DFT results

formula	space group	case	measured	method	remark	result
trigonal PbRhRuO6	P312	at 8 GPa	-	r²SCAN	-	net spin moment 0.33 μB per atom
monoclinic Mn4BeSe2Te3	Cm	-	-	HSE06	not the ground state	lowest zone-center optical phonon frequency (negative if imaginary) 37.20 1/cm
HfSnS4	Cmmm	-	-	WC	-	D(E) averaged from about 0.2 eV below to about 0.2 eV above E_F 0.086 states/eV per atom
RbCdP	P63/mmc	-	-	HSE06	-	calculated bandgap energy 0.93 eV
CuMoO4-III	P-1	-1.5% biaxial strain in the (010) plane	-	r²SCAN	not the ground state	largest local magnetic moment (spin contribution) 0.686 Bohr magnetons; energy difference ΔE with respect to the unstrained lattice 3.235 meV per atom; direction-averaged in-plane stress σ_ip (positive for tension) -3.165 GPa
ZrN	P-62m	+2.4% biaxial strain in the (0001) plane	-	HSE06	-	lowest zone-center optical phonon frequency (negative if imaginary) 120.8 1/cm
monoclinic BiLaO2Se	P21/m	+3% uniaxial strain along [001], other dimensions held	-	DD-r²SCANH	-	calculated bandgap energy 3.34 eV
trigonal MoWNb4	P-3m1	-	-	r²SCAN	-	mean atomic volume 17.1 Å³ per atom
tetragonal CuZr3Mg2	P4/mmm	-	-	PBEsol	-	mean atomic volume 19.9 Å³ per atom
SrCaO4	C2	-	-	PBEsol	-	bulk modulus B_0 86 GPa
tetragonal CuSrGe2Si	I4mm	-	-	SevenNet-0 (machine-learned potential)	-	bulk modulus B_0 66 GPa
cubic SnCo2Sc	Fm-3m	+1.5% biaxial strain in the (001) plane	unstrained SnCo2Sc (Fm-3m): volume 14.81 Å³/atom (diffraction)	r²SCAN+rVV10	-	mean atomic volume 14.9 Å³ per atom
L12 Pt3Sn	Pm-3m	+0.5% biaxial strain in the (111) plane	unstrained Pt3Sn (Pm-3m): volume 16.00 Å³/atom (diffraction)	MACE-MPA-0 (machine-learned potential)	-	mean atomic volume 16.8 Å³ per atom
trigonal MgLiNaTe2	P3m1	-	-	HSE06	-	calculated minimum direct band gap 2.720 eV
cubic WPbO3	Pm-3m	-	-	HSE06	-	mean atomic volume 12.7 Å³ per atom
orthorhombic ThCa2S4	Cmmm	-3% uniaxial strain along [001]	-	MS-PBEl	-	mean atomic volume 28.0 Å³ per atom
α-quartz silica	-	-	thermal conductivity 7.6 W/(m K) (quartz, 293 K), thermal conductivity 6.5 W/(m K) (α-quartz, single crystal, in the basal plane), thermal conductivity 10.4 W/(m K) (low quartz, single crystal, along c, 298 K)	PBEsol	-	lowest zone-center optical phonon frequency (negative if imaginary) 119.4 1/cm; average lattice thermal conductivity at 300 K 4.952 W/mK; 300 K lattice thermal conductivity (LTC) transverse to the c axis 3.938 W/mK; c-axis phonon thermal conductivity κ_ph at T = 300 K 6.978 W/mK; κ_l,avg (300 K, no isotope scattering) 4.961 W/mK
orthorhombic Al3P2As	Imm2	-	-	PBEsol	-	lowest zone-center optical phonon frequency (negative if imaginary) 105.6 1/cm; average lattice thermal conductivity at 300 K 40.62 W/mK; κ_l,avg (300 K, no isotope scattering) 40.62 W/mK; orientationally averaged electronic relative permittivity ε_r,∞ 8.732; n_∞ (orientational average) 2.955
Rb2AgCuTe2	P-6m2	-	-	PET-MAD-S 1.6+D3(BJ) (machine-learned potential)	without LO-TO splitting	highest optical phonon frequency at Γ 173 1/cm
orthorhombic V2Zr2C3Si	Imm2	-	-	PBEsol	-	lowest zone-center optical phonon frequency (negative if imaginary) -84.76 1/cm
tetragonal Pd3ScAl2	P4/mmm	-	-	HSE06	doubtful: it includes the strain energy of another functional's geometry	E_f -1.05 eV/atom
tetragonal AgBSnO4	I-4	-	-	MS-PBEl	-	mean atomic volume 13.8 Å³ per atom
hexagonal InNb4C2O	P-6m2	-	-	PBEsol	without LO-TO splitting	highest optical phonon frequency at Γ 708 1/cm
tetragonal IrRuLaB2	I-4m2	-	-	PET-OMat-S (machine-learned potential)	-	bulk modulus B_0 126 GPa
orthorhombic HfCs2Se3	Cmcm	-	-	LDA	doubtful: it includes the strain energy of another functional's geometry	E_f -1.37 eV/atom
tetragonal PbPd7	I4/mmm	-	-	r²SCAN+SOC	-	mean atomic volume 15.8 Å³ per atom
Pd4CuIn	P3m1	on the lattice of Ag4CuIn	-	PBEsol	doubtful	largest local magnetic moment (spin contribution) 0.245 Bohr magnetons
In3PAsSb	P3m1	-	-	r²SCAN	-	cell parameter a 4.375 angstrom; cell length c 21.50 angstrom; density 5.330 g/cc; ⟨d_NN⟩ 2.645 angstrom
KAlSi	P63/mmc	-	-	r²SCAN	-	mean atomic volume 28.3 Å³ per atom
orthorhombic Pb5Se3Te2	Immm	at 4 GPa	-	r²SCAN	-	cell parameter a 4.364 angstrom; unit-cell parameter b 6.185 angstrom; cell length c 21.80 angstrom; density 8.627 g/cc; ⟨d_NN⟩ 3.045 angstrom; minimum first-shell coordination distance d_min of Se 3.007 angstrom
monoclinic In5P2As3	Cm	-	-	r²SCAN+D3(BJ)-ATM	-	mean atomic volume 27.0 Å³ per atom
orthorhombic LiRbBr2	Immm	+0.75% uniaxial strain along [100]	-	WC	-	calculated minimum direct band gap 4.136 eV